Simulation summary

Compound & Space group & Case & Theory & Remark & Result & measured \\
\hline
TaRu3 & Pm-3m & - & GGA-PBE & - & volume 14.8 Å³/atom & - \\
cubic KZn2 & Fd-3m & - & TPSS & - & formation energy 0.22 eV/atom & - \\
Sr$_{2}$RuO$_{2}$S$_{2}$ & Imm2, no. 44 & +2% biaxial strain in the (001) plane, other dimensions held & GGA-PBEsol & - & energy relative to the unstrained cell 10.07 meV/atom; mean in-plane stress, positive in tension 4.435 GPa & - \\
Ba$_{2}$LaCu$_{3}$O$_{7}$ & Pmmm, no. 47 & - & optB88-vdW & - & calculated band gap 0.00 eV & - \\
Ga$_{5}$AlN$_{6}$ & R3, no. 146 & - & PET-OMat-S (machine-learned potential) & - & shear modulus (Hill average) 114.6 GPa; Young's modulus (Hill average) 281.1 GPa; elastic constant C11 337.6 GPa; elastic constant C12 104.6 GPa; elastic constant C13 73.72 GPa; elastic constant C33 364.3 GPa & - \\
Sn$_{3}$GeSi$_{2}$N$_{8}$ & Pm, no. 6 & - & r2SCAN meta-GGA & - & calculated band gap 1.70 eV & - \\
VNbO4 & Pmma & +3% uniaxial strain along [010] & GGA-PBE & - & calculated band gap 0.00 eV & - \\
NiCu$_{4}$ & R-3m, no. 166 & -2.4% uniaxial strain along [0001] & MEAM (force field) & - & volume 11.5 Å³/atom & - \\
WSSe & P-6m2 & - & HSE06@PBE & - & calculated band gap 1.30 eV & WSSe (P3m1): optical gap = 1.84 eV (film, 1 layer, photoluminescence band centre) \\
Na$_{2}$MgSe$_{2}$ & Ibam, no. 72 & -1.2% uniaxial strain along [001] & LAK & - & calculated band gap 3.19 eV & - \\
Mg$_{3}$PAs & Pmm2, no. 25 & -3% biaxial strain in the (010) plane & DFT-LDA & - & calculated band gap 0.79 eV & - \\
Co$_2$Ge$_2$Sm & I4/mmm & biaxially strained by -0.8% in the (001) plane & MACE-MPA-0 (machine-learned potential) & - & volume 16.2 Å³/atom & - \\
TiMo3 & R-3m & - & EAM (force field) & - & elastic constant C44 98.60 GPa; Poisson's ratio (Hill average) 0.295; longitudinal speed of sound in a polycrystal 6.324 km/s; transverse speed of sound in a polycrystal 3.412 km/s; elastic Debye temperature 450.0 K & - \\
C15 NbCr$_{2}$ & Fd-3m, no. 227 & +2.4% biaxial strain in the (001) plane, other dimensions held & GGA-PBEsol & - & density of states within about 0.2 eV of the Fermi level 1.111 states/eV per atom; energy relative to the unstrained cell 24.16 meV/atom; mean in-plane stress, positive in tension 11.41 GPa & - \\
CdZnSeTe & P3m1, no. 156 & - & GGA-PBEsol & - & electron effective mass 0.06 m_e & - \\
Na6SbBi & P-6m2 & - & DFT-LDA & - & lowest optical phonon at the zone centre (negative if imaginary) 39.52 cm⁻¹ & - \\
ScInN$_{2}$ & R-3m, no. 166 & - & r2SCAN meta-GGA & - & formation energy -1.07 eV/atom & - \\
Ga4PAs3 & P3m1 & at 3 GPa & GGA-PBE & - & change in volume -4.140 % & - \\
HfZrSi$_{2}$O$_{8}$ & I-4, no. 82 & - & GGA-PBE & - & calculated band gap 4.27 eV & - \\
Ga3AlP4 & Amm2 & +1.5% biaxial strain in the (001) plane & GGA-PBEsol & - & volume 20.5 Å³/atom & - \\
PbSb2O6-type SrSb$_{2}$O$_{6}$ & - & -1% uniaxial strain along [0001] & GGA-PBEsol & - & hole mass (harmonic mean over directions) 3.485 m_e; energy relative to the unstrained cell 0.490 meV/atom; uniaxial stress, positive in tension -0.845 GPa & - \\
SnS$_{2}$ & I-42d, no. 122 & - & MACE-MPA-0 (machine-learned potential) & - & bulk modulus 11 GPa & SnS2 (P-3m1): bulk modulus = 27.9 GPa \\
MgCdSiGeO$_{6}$ & R3, no. 146 & +1.5% biaxial strain in the (0001) plane & GGA-PBE & - & calculated smallest direct gap 2.670 eV & - \\
NaHZnP2O7 & P-1 & +3% uniaxial strain along [100] & GGA-PBE & - & volume 11.5 Å³/atom & unstrained NaHZnP2O7 (P-1): volume = 10.75 Å³/atom (diffraction) \\
C & Fd-3m, no. 227 & -0.5% biaxial strain in the (001) plane & GGA-PBE & - & static dielectric constant 5.8 & unstrained C (diamond, Fd-3m): static permittivity = 5.68 (bulk) \\
CuNi2O4 & Fd-3m & +0.8% biaxial strain in the (001) plane & PW91 & doubtful & density of states within about 0.4 eV of the Fermi level 0.551 states/eV per atom & - \\
Ba$_{3}$ZrHf$_{2}$O$_{9}$ & P4/mmm, no. 123 & - & r2SCAN meta-GGA & - & bulk modulus 168 GPa & - \\
CsSrBr$_{3}$ & Pnma, no. 62 & - & r2SCAN meta-GGA & - & hole mass (harmonic mean over directions) 1.417 m_e & - \\
ZrNbCl$_{6}$ & Fm-3m, no. 225 & - & SevenNet-0 (machine-learned potential) & - & lowest optical phonon at the zone centre (negative if imaginary) -83.75 cm⁻¹ & - \\
L10 TiGa & P4/mmm & - & GGA-PBE & - & volume 15.7 Å³/atom & - \\
Ge$_{3}$Si$_{3}$N$_{8}$ & C2, no. 5 & - & GGA-PBEsol & - & volume 10.4 Å³/atom & - \\
CsLaHf$_{2}$Se$_{6}$ & P-6m2, no. 187 & - & PET-OMat-S (machine-learned potential) & - & lowest optical phonon at the zone centre (negative if imaginary) -97.42 cm⁻¹ & - \\